| crystal | symmetry | case | method | remark | result | experiment |
|---|---|---|---|---|---|---|
| θ-TaN | P-6m2 | +0.8% uniaxial strain along [1-100] | vdW-DF | - | minimum optical phonon frequency ω_min at the Γ point (imaginary modes negative) 492.5 cm-1 | - |
| Au3Zn | No. 221 | - | optB88-vdW | - | minimum optical phonon frequency ω_min at the Γ point (imaginary modes negative) 69.12 cm-1 | - |
| fct FePt | - | under biaxial strain of +0.8% in the (001) plane | MEAM (force field) | - | minimum optical phonon frequency ω_min at the Γ point (imaginary modes negative) 176.4 cm-1 | - |
| CsCl-type CoGa | - | under biaxial strain of -1.5% in the (001) plane | PBEsol | doubtful: differences from other cells or methods may come from unequal k-meshes, smearings or other settings | minimum optical phonon frequency ω_min at the Γ point (imaginary modes negative) 243.1 cm-1 | - |
| 1T-PtSe2 | - | 2 GPa | PBE+D3(BJ) | - | minimum optical phonon frequency ω_min at the Γ point (imaginary modes negative) 161.0 cm-1 | - |
| Al8Ni4Th | No. 139 | - | PET-OMat-S (machine-learned potential) | - | minimum optical phonon frequency ω_min at the Γ point (imaginary modes negative) 84.92 cm-1 | - |
| BN | No. 187 | under biaxial strain of -0.8% in the (0001) plane | r²SCAN+rVV10 | - | minimum optical phonon frequency ω_min at the Γ point (imaginary modes negative) 54.17 cm-1 | - |
| ordered Nb0.5Ta0.5Si | No. 123 | - | PET-MAD-S 1.6 (machine-learned potential) | - | minimum optical phonon frequency ω_min at the Γ point (imaginary modes negative) -101.3 cm-1 | - |
| WZ AlAs | - | - | LDA | - | minimum optical phonon frequency ω_min at the Γ point (imaginary modes negative) 67.86 cm-1; mean electronic dielectric constant ε∞ 9.471 | AlAs (F-43m): electronic permittivity = 8.16 |
| ZrS2 | P-3m1 | - | LDA | - | minimum optical phonon frequency ω_min at the Γ point (imaginary modes negative) 164.8 cm-1 | - |
| Cl6CsRbSn2 | No. 123 | - | PET-OMat-S (machine-learned potential) | - | minimum optical phonon frequency ω_min at the Γ point (imaginary modes negative) -34.83 cm-1 | - |
| wurtzite CdS | No. 186 | - | MACE-MPA-0+D3(BJ) (machine-learned potential) | - | minimum optical phonon frequency ω_min at the Γ point (imaginary modes negative) 32.58 cm-1 | - |
| CsGeI6Rb | No. 216 | - | PBEsol | - | minimum optical phonon frequency ω_min at the Γ point (imaginary modes negative) 20.46 cm-1 | - |
| Mo2SSe2Te | No. 156 | (0001) biaxial strain, ε∥ = +1.6%, ε⊥ = 0 | MACE-MPA-0+D3(BJ) (machine-learned potential) | - | minimum optical phonon frequency ω_min at the Γ point (imaginary modes negative) 14.84 cm-1 | - |
| Hg4S3Te5Zn4 | No. 156 | - | PET-MAD-S 1.6+D3(BJ) (machine-learned potential) | - | minimum optical phonon frequency ω_min at the Γ point (imaginary modes negative) 14.39 cm-1 | - |
| ordered CdSe0.5Te0.5 | No. 115 | (001) biaxial strain, ε∥ = -2.4%, ε⊥ = 0 | PBE+SOC | - | minimum optical phonon frequency ω_min at the Γ point (imaginary modes negative) 21.48 cm-1 | - |
| AuInS2 | - | sheet | PBE | - | minimum optical phonon frequency ω_min at the Γ point (imaginary modes negative) 33.19 cm-1 | - |
| AgAs2 | No. 140 | - | MACE-MPA-0 (machine-learned potential) | - | minimum optical phonon frequency ω_min at the Γ point (imaginary modes negative) -115.3 cm-1 | - |
| HgMg3S3Se | P3m1 | - | PBE | - | minimum optical phonon frequency ω_min at the Γ point (imaginary modes negative) 30.53 cm-1 | - |
| GeSe | - | free-standing 2D crystal, isotropic in-plane strain of +1.5% | PBEsol | - | minimum optical phonon frequency ω_min at the Γ point (imaginary modes negative) 70.81 cm-1 | - |
| TaTi2CN2 | P3m1 | - | MACE-MPA-0 (machine-learned potential) | - | minimum optical phonon frequency ω_min at the Γ point (imaginary modes negative) 100.3 cm-1 | - |
| OSn | - | free-standing 2D crystal, isotropic in-plane strain of +1.6% | PBE+D3 | - | minimum optical phonon frequency ω_min at the Γ point (imaginary modes negative) 89.08 cm-1 | - |
| AlGaP3Sb | No. 44 | - | MACE-MPA-0 (machine-learned potential) | - | minimum optical phonon frequency ω_min at the Γ point (imaginary modes negative) 45.67 cm-1 | - |
| BGaSb2 | No. 12 | - | r2SCAN | - | minimum optical phonon frequency ω_min at the Γ point (imaginary modes negative) 72.23 cm-1 | - |
| AsBrCaSr | No. 25 | fixed SrCaAsI cell | rev-vdW-DF2 | - | minimum optical phonon frequency ω_min at the Γ point (imaginary modes negative) 47.42 cm-1 | - |
| alpha-GaHO2 | - | - | PBEsol | - | minimum optical phonon frequency ω_min at the Γ point (imaginary modes negative) 107.5 cm-1; mean electronic dielectric constant ε∞ 3.789; direction-averaged n(0) 1.946 | refractive index = 1.827 (at 589 nm) |
| ordered HgS0.5Se0.5 | No. 160 | - | Stillinger-Weber (force field) | - | minimum optical phonon frequency ω_min at the Γ point (imaginary modes negative) 49.95 cm-1 | - |
| ordered Sn0.375Ge0.375Si0.25 | No. 156 | - | GFN1-xTB (tight binding) | - | minimum optical phonon frequency ω_min at the Γ point (imaginary modes negative) 27.11 cm-1 | - |
| BrY | No. 164 | - | r²SCAN+D3(BJ) | - | minimum optical phonon frequency ω_min at the Γ point (imaginary modes negative) 19.66 cm-1 | - |
| HgCl2 | - | sheet | r2SCAN | - | minimum optical phonon frequency ω_min at the Γ point (imaginary modes negative) -27.07 cm-1 | - |
| In5N6Sc | No. 157 | - | PET-OMat-S (machine-learned potential) | - | minimum optical phonon frequency ω_min at the Γ point (imaginary modes negative) 94.72 cm-1 | - |
| AgBrClLi | No. 123 | under biaxial strain of -2.4% in the (100) plane | PBE+D3 | - | minimum optical phonon frequency ω_min at the Γ point (imaginary modes negative) -84.44 cm-1 | - |